Relaxed structures from a DFT study of Sb on Si's site in ZrSiO4 (I41/amd)

They can include metastable forms and reference structures, such as a clean host or a free molecule. Learned potentials proposed many of the starting structures, and made any amorphous part.

A periodic cell (O64SbSi15Zr16, charge -2, atomic moments summing to 0.6 μB), relaxed in r2SCAN:
96
Lattice="6.6226 -6.6226 5.988 6.6226 6.6226 5.988 -6.6226 -6.6226 5.988" pbc="T T T"
O 1.21 -1.708 2.625
O -1.237 -1.665 2.671
Si 0.001 -1.62 3.716
Zr 3.336 1.71 3.824
O 3.283 -2.842 4.138
O 3.28 -0.414 4.162
O 0.004 -2.856 4.788
O 0.03 -0.439 4.84
Zr -0.019 -4.94 5.235
Si 3.312 -1.639 5.227
O -4.53 -5.032 5.646
O 4.448 -4.838 5.564
O 2.056 -4.957 5.679
O -2.11 -4.947 5.672
O 4.566 1.656 5.688
O 2.132 1.524 5.801
O 2.11 -1.658 6.308
O 4.54 -1.652 6.282
Zr 6.582 4.936 6.635
Si 3.312 -4.954 6.717
Zr 6.631 -1.775 6.737
Zr 0.009 -1.646 6.702
O 6.118 -6.329 6.767
Si -3.337 -4.977 6.758
Si 3.373 1.62 6.794
O 6.606 -3.797 7.065
O -0.003 -3.746 7.145
O 6.612 2.838 7.14
O -0.009 -6.172 7.161
O 6.632 0.393 7.175
O -3.181 -6.194 7.827
O 3.346 -6.199 7.757
O -3.297 -3.731 7.8
O 3.339 -3.75 7.8
O 3.334 2.858 7.839
O 3.414 0.407 7.863
Zr -3.318 -8.264 8.229
Zr 3.318 -8.283 8.225
Si 0.029 -4.953 8.237
Zr 3.337 -1.681 8.23
Si 6.617 1.628 8.22
Sb 7.134 -5.399 8.268
O 1.227 -8.254 8.642
O -1.2 -1.687 8.6
O 1.253 -1.741 8.604
O 5.412 -1.681 8.647
O -1.221 -8.276 8.661
O 7.855 -1.68 8.709
O 1.263 -4.971 9.284
O -1.179 -4.947 9.32
O 5.407 1.67 9.309
O 7.836 1.669 9.296
O 5.441 -4.881 9.399
Si 0.011 -8.278 9.717
Zr 3.438 -4.969 9.729
O 7.991 -4.29 9.75
Si 0.027 -1.718 9.656
Si 6.605 -1.647 9.746
Zr 9.909 1.681 9.719
Zr 3.311 1.647 9.756
O 3.322 -7.066 10.143
O 10.095 -2.823 10.14
O 3.289 -9.501 10.161
O 3.306 -2.876 10.17
O 3.331 -0.449 10.153
O 9.945 -0.403 10.178
O 0.07 -0.471 10.645
O 0.014 -9.51 10.755
O 0.013 -7.07 10.793
O 0.005 -2.907 10.766
O 6.617 -0.382 10.775
O 6.433 -2.759 10.914
Zr -0.065 -11.627 11.191
Si 3.309 -8.276 11.222
Zr 0.043 -5.008 11.22
Si 3.303 -1.654 11.23
Si 9.933 -1.643 11.222
Zr 6.657 -4.881 11.25
O 2.1 -4.981 11.657
O 4.539 -4.969 11.7
O 2.099 -8.278 12.304
O 4.532 -8.269 12.283
O 11.113 -1.754 12.312
O 8.686 -1.674 12.258
O 2.072 -1.62 12.285
O 4.495 -1.63 12.331
Si 3.307 -4.972 12.734
Zr 6.595 -1.621 12.728
O 6.623 -6.2 13.17
O 6.647 -3.727 13.176
O 3.296 -6.189 13.808
O 3.295 -3.74 13.791
Zr 3.32 -8.285 14.221
Si 6.635 -4.972 14.217
O 5.391 -4.958 15.26
O 7.861 -4.975 15.272

A periodic cell (O64SbSi15Zr16, charge -2, atomic moments summing to 0.6 μB), relaxed in r2SCAN:
96
Lattice="6.6226 -6.6226 5.988 6.6226 6.6226 5.988 -6.6226 -6.6226 5.988" pbc="T T T"
O 0.504 0.294 0.78
O -1.209 -1.708 2.624
O 1.237 -1.665 2.672
Si -0.001 -1.62 3.717
Zr 3.185 1.654 3.741
O 3.333 -2.878 4.173
O 3.302 -0.443 4.155
O -0.005 -2.857 4.788
O -0.03 -0.439 4.84
Zr 0.019 -4.941 5.235
Si 3.313 -1.654 5.234
O 4.53 -5.032 5.646
O -4.448 -4.838 5.564
O -2.056 -4.957 5.679
O 2.11 -4.947 5.672
O 4.523 1.641 5.669
O 2.084 1.654 5.712
O 4.524 -1.655 6.316
O 2.091 -1.647 6.295
Zr 6.663 4.936 6.635
Si -3.312 -4.954 6.717
Zr 6.615 -1.774 6.737
Zr -0.009 -1.646 6.702
Si 3.315 1.65 6.746
Si 3.337 -4.977 6.759
O 6.64 -3.797 7.065
O 0.003 -3.746 7.145
O 6.634 2.838 7.14
O 0.009 -6.173 7.16
O 6.613 0.393 7.175
O -3.347 -6.199 7.757
O 3.18 -6.195 7.827
O -3.34 -3.75 7.8
O 3.296 -3.731 7.8
O 3.326 0.433 7.82
O 3.328 2.883 7.803
Zr -3.318 -8.283 8.224
Zr 3.318 -8.264 8.229
Si -0.029 -4.953 8.237
Zr 3.303 -1.662 8.233
Si 6.628 1.628 8.22
Sb 6.111 -5.398 8.268
O -1.227 -8.254 8.642
O -1.253 -1.741 8.604
O 1.2 -1.687 8.6
O 7.834 -1.681 8.647
O 1.22 -8.276 8.661
O 5.39 -1.68 8.709
O -1.263 -4.972 9.284
O 1.179 -4.947 9.32
O 5.409 1.669 9.296
O 7.838 1.67 9.309
O 7.805 -4.881 9.399
Si -0.011 -8.278 9.717
Si -0.027 -1.718 9.656
Si 6.64 -1.647 9.746
Zr 3.337 1.681 9.719
Zr 3.287 -4.912 9.812
O 5.255 -4.288 9.75
Zr 9.934 1.647 9.756
O 3.339 -9.465 10.126
O 3.151 -2.823 10.14
O 3.343 -7.037 10.15
O 9.94 -2.876 10.17
O 3.3 -0.403 10.178
O 9.915 -0.449 10.152
O -0.069 -0.471 10.645
O -0.015 -9.51 10.755
O -0.013 -7.071 10.793
O -0.005 -2.907 10.766
O 6.628 -0.383 10.775
O 6.812 -2.759 10.914
Zr 0.065 -11.627 11.191
Si 3.311 -8.261 11.215
Zr -0.043 -5.008 11.22
Si 9.943 -1.654 11.23
Si 3.313 -1.643 11.222
Zr 6.588 -4.881 11.25
O 2.056 -4.966 11.676
O 4.491 -5.098 11.789
O 2.082 -8.275 12.27
O 4.513 -8.28 12.296
O 2.132 -1.754 12.312
O 4.559 -1.674 12.258
O 8.75 -1.63 12.33
O 11.174 -1.619 12.285
Zr 6.65 -1.621 12.728
Si 3.249 -5.003 12.782
O 6.623 -6.2 13.17
O 6.599 -3.727 13.176
O 3.289 -3.764 13.828
O 3.208 -6.215 13.851
Zr 3.285 -8.304 14.218
Si 6.61 -4.972 14.217
O 5.384 -4.976 15.271
O 7.854 -4.958 15.26
